Computed values

orthorhombic Ti3AuAl2(100) surface in Cmmm, 5.8 Å thin film | DFT-PBEsol | theoretical energy gap 0.00 eV
β-lutetium pyrosilicate | DFT (LDA) | theoretical energy gap 4.51 eV; vs experimental value: optical gap = 7.15 eV (10 K, exciton peak in synchrotron VUV luminescence excitation)
monoclinic TaW2Mo8 in C2/m | optPBE-vdW | theoretical energy gap 0.00 eV
trigonal Fe6Co5Ni(10-10) surface in P-3m1, 10.3 Å thin film | hybrid DFT (HSE06) | theoretical energy gap 0.00 eV
rhombohedral MgHg3SeTe3(11-20) surface in R3m, 9.1 Å thin film | WC | theoretical energy gap 1.20 eV
NdNi2Sb2 in P4/nmm | HSEsol | theoretical energy gap 0.00 eV
monoclinic Hf2CoNiSi4 in Pm | DFT (r2SCAN) | theoretical energy gap 0.00 eV
Nb4W3Mo4 in C2/m, (110) surface, 13.3 Å film | HISS | theoretical energy gap 0.00 eV
RuIr3Co, (001) thin film, thickness ≈ 10 Å, indices referred to the ordered cell, Cu substituted for the outermost Ir | DFT (LDA) | theoretical energy gap 0.00 eV
monoclinic Pt4Al3In3 in Cm | rSCAN | theoretical energy gap 0.00 eV
orthorhombic MoSSe in Pnnm | B3PW91 | theoretical energy gap 1.93 eV; vs experimental value: MoSSe (P3m1): optical gap = 1.78 eV (film, 1 layer, 0 K, photoluminescence of the neutral exciton)
monoclinic iridium(III) bromide in C2/m | RS-DDH+SOC | theoretical energy gap 2.96 eV